DFT results

compound; space group; case; method; remark; result; observed
tetragonal scheelite BiO₄V; No. 88; -; revPBE+D3; -; calculated band gap 2.15 eV; -
chloropyromorphite (ClO₁₂P₃Pb₅); -; -; revPBE+D3; -; electronic permittivity 4.35; -
h-MnO₃Y; No. 185; -; r2SCAN; -; spin moment of Mn 3.17 μB; ordered moment 2.9 μB (hexagonal, for Mn, 30 K, neutron powder diffraction)
hexagonal B₂Co₃Y; No. 191; -; r2SCAN; -; "lattice constant a 5.032 Å; lattice constant c 2.942 Å"; a = 5.033 Å (298 K)
A15 Nb3Sn; Pm-3n; -; BLYP; -; lattice constant a 5.393 Å; a = 5.289 Å
chalcopyrite InLiTe₂; -; -; HSE06+D3; -; formation energy -0.71 eV/atom; -
vacancy-ordered double perovskite Br₆Cs₂Te; -; after r2SCAN+rVV10 structural relaxation; G₀W₀@r2SCAN, plus r2SCAN's shift by spin-orbit coupling; -; calculated least direct gap 3.58 eV; -
melilite-type CdGe₂OS₆Sr₂; -; r2SCAN-optimized structure; LC-ωPBE; -; calculated least direct gap 8.80 eV; band gap 2.95 eV (optical)
AlB2-type B₂V; -; -; vdW-DF-cx; -; volume 7.8 Å³/atom; volume 7.82 Å³/atom (diffraction)
CuFeSe2; P-42m; -; HSE06+D3; D3 may have made this false; spin moment of Fe 3.57 μB; -
type-II clathrate Na₃Si₁₇; -; -; vdW-DF-cx; -; volume 20.0 Å³/atom; -
CsCl-type ClTl; -; -; RPBE; -; lattice constant a 4.045 Å; a = 3.83 Å (CsCl type, 298 K)
B1 HLi; -; -; HSE06; -; calculated least direct gap 3.96 eV; -
o-MnO₃Tb; -; -; RPBE; without LO-TO splitting; highest zone-center phonon 602 cm-1; highest zone-centre phonon 612.2 cm⁻¹ (powder, polarized micro-Raman at room temperature)
β-AgI; P63mc; on the r2SCAN+rVV10 structure; mBJ; -; calculated least direct gap 2.83 eV; band gap 2.8 eV
C15 LaRh2; Fd-3m; -; vdW-DF2; -; magnetic moment 0.00 μB/atom; -
orthorhombic PdS₂; -; -; revPBE+D3; -; "lattice constant a 5.604 Å; lattice constant b 5.637 Å; lattice constant c 6.460 Å"; a = 5.46, b = 5.541, c = 7.531 Å (powder, on the paper's own axes)
phenacite (Be₂O₄Si); -; -; r2SCAN+rVV10; -; calculated least direct gap 6.65 eV; band gap 8.5 eV (single crystal, 300 K, estimate from VUV reflection and luminescence excitation spectra)
β-GaLiO₂; -; -; HSEsol; -; bulk modulus 98 GPa; -
tetragonal CuN₃; No. 88; r2SCAN-optimized structure; B3LYP; -; calculated band gap 2.73 eV; band gap 4.17 eV
tetragonal Hf₃Si₂; No. 127; -; BEEF-vdW; -; formation energy -0.78 eV/atom; -
RhGa3; P42/mnm; -; vdW-DF-cx; -; formation energy -0.41 eV/atom; formation enthalpy -179.6 kJ/mol, or -0.4654 eV/atom (powder, high-temperature direct synthesis calorimetry)
BaSO4; Pnma; on the r2SCAN structure; diffusion Monte Carlo; -; cohesive energy 5.09 eV per atom; cohesive energy 2929 kJ/mol (298 K, standard enthalpy of atomisation)
CeRu4Sb12; Im-3; -; PBEsol; -; lattice constant a 9.250 Å; a = 9.266 Å (filled skutterudite)